Simulation summary

cubic AlP by RPBE+D4 -> static k value 10.0; vs measured: static permittivity 9.8 (zincblende)
tetragonal F6 Mn1 Na1 Pd1 (space group P4_2nm) by r2SCAN -> maximum local spin moment 4.450 Bohr magnetons
orthorhombic ordered In0.25Ga0.75N (space group Amm2), biaxially strained by -0.5% in the (010) plane by PBE -> longest N bond length in the first coordination shell 2.135 Å, ε_⊥ (normal to the (010) plane) 0.305 %
K5CoP2 (space group P63/mmc) by PBE -> cell length a 5.682 Å, unit-cell edge length c 18.31 Å
Au (space group Fm-3m) by WC -> bulk modulus K 174 GPa; vs measured: bulk modulus 167 GPa (fcc, 298 K)
orthorhombic Ge1 Li8 O8 Pb1 (space group Amm2) by SevenNet-0 (machine-learned potential) -> bulk modulus K 67 GPa
orthorhombic ordered CdS0.5Se0.5 (space group Amm2) by LDA (remark: doubtful: it includes the strain energy of another functional's geometry) -> ΔE_f -0.35 eV per atom
NiAs-type CrTe (space group P6_3/mmc) by WC -> D(E) averaged from about 0.2 eV below to about 0.2 eV above E_F 0.734 states/eV per atom, average Fermi velocity 3.635 10⁵ m/s, spin polarisation near the Fermi level 41.66 %, maximum local spin moment 3.156 Bohr magnetons; vs measured: ordered moment 2.45 μB (NiAs type, for Cr)
orthorhombic ordered W0.6Mo0.4 (space group Fmmm), biaxially strained by -2.4% in the (100) plane by PBE -> D(E) averaged from about 0.2 eV below to about 0.2 eV above E_F 0.513 states/eV per atom, elastic strain energy 34.04 meV atom⁻¹, mean in-plane normal stress in the tension-positive convention -14.22 GPa
trigonal Co1 Ge1 Ni1 (space group P3m1) by PBE -> ΔE_f -0.19 eV per atom
InAl3N4 (space group Pm) by PET-OMAD-S (machine-learned potential) -> volume per atom 11.6 Å³ per atom
Zr4Co4Sb3P (space group P-43m) by PET-OMat-S (machine-learned potential) -> volume per atom 18.0 Å³ per atom
tetragonal Hf1 O9 Sr3 Zr2 (space group P4/mmm), using the Sr3HfTi2O9 cell parameters by r2SCAN -> theoretical lowest direct band-gap energy E_dir 4.272 eV
rhombohedral Co1 Li2 Mn3 O8 (space group R3m), biaxially strained by -0.5% in the (0001) plane by SevenNet-0 (machine-learned potential) -> volume per atom 10.2 Å³ per atom
rhombohedral Al2 N1 P1 (space group R3m), biaxially strained by +1.5% in the (0001) plane by PBE+D3(BJ) -> theoretical E_g 0.00 eV
orthorhombic S3 Sr2 Zn1 (space group Pnma) by PBE -> theoretical lowest direct band-gap energy E_dir 2.432 eV
rhombohedral ordered Sn0.2Si0.8C (space group R3m) by GFN1-xTB (tight binding) -> conduction-band effective mass 0.47 m_0
monoclinic Pd1 Pt4 (space group C2/m), biaxially strained by +1% in the (001) plane by PBEsol -> volume per atom 15.0 Å³ per atom
monoclinic O5 Sn1 W1 (space group Pm), [001]–[010] shear strain: +1.5% by TPSS (remark: doubtful: the cells may differ in a second way, such as a distortion that only some of them made, so their differences needn't come from the stated change) -> theoretical lowest direct band-gap energy E_dir 1.248 eV
ordered TiS0.25Se1.75, sheet by PBE -> electron work function 5.37 eV
SnSi3O8 (space group R3m) by SevenNet-0 (machine-learned potential) (remark: without LO-TO splitting) -> top zone-centre optical mode 1184 cm^-1
hexagonal ordered MnSe0.5Te0.5 (space group P-6m2) by LAK (remark: doubtful: it includes the strain energy of another functional's geometry) -> ΔE_f -0.53 eV per atom
zinc-blende Si0.5Ge0.5 by PET-OMat-S (machine-learned potential) -> ΔE_f 0.03 eV per atom
monoclinic Ge4 Pd1 Pt3 (space group Pm), biaxially strained by +0.75% in the (010) plane by PBE -> D(E) averaged from about 0.2 eV below to about 0.2 eV above E_F 0.271 states/eV per atom, elastic strain energy 0.845 meV atom⁻¹, mean in-plane normal stress in the tension-positive convention 1.252 GPa
tetragonal Br2 Cl1 Cs1 Pb1 (space group P4/mmm) by PBE -> conduction-band effective mass 0.23 m_0
SnGe2Te3 (space group P1), P1 order with 56% unlike pairs by PBEsol -> ΔE_f -0.15 eV per atom
tetragonal Hf1 N3 Ti1 V1 (space group I4mm), biaxially strained by +2.4% in the (001) plane by PBE -> D(E) averaged from about 0.2 eV below to about 0.2 eV above E_F 0.587 states/eV per atom
β-PbO2 (space group P42/mnm) by PET-MAD-S 1.6 (machine-learned potential) -> minimum optical phonon frequency ω_min at the Γ point (imaginary modes negative) 29.06 cm^-1
rhombohedral Ga1 N1 (space group R-3m) by PBEsol -> ρ 5.839 g cm⁻³, nearest-neighbor distance averaged over all atoms 1.746 Å, cell length a 3.151 Å, unit-cell edge length c 16.62 Å, mean distance between the nitrogen site and the 4 closest atoms 1.866 Å; vs measured: Ga1 N1 (zincblende, wurtzite): density 6.1 g/cm³ (300 K)
orthorhombic Ca2 O6 Sn1 Ti1 (space group Amm2) by PBE -> theoretical E_g 2.47 eV
tetragonal Al1 N4 Sc2 Y1 (space group I4/mmm) by PBEsol -> theoretical E_g 0.28 eV
tetragonal Cr1 N1 (space group I4/mmm), P = 10 GPa by PBE -> volume per atom 8.5 Å³ per atom; vs measured: Cr1 N1 (Fm-3m) at ambient pressure: volume 8.92 Å³/atom (diffraction)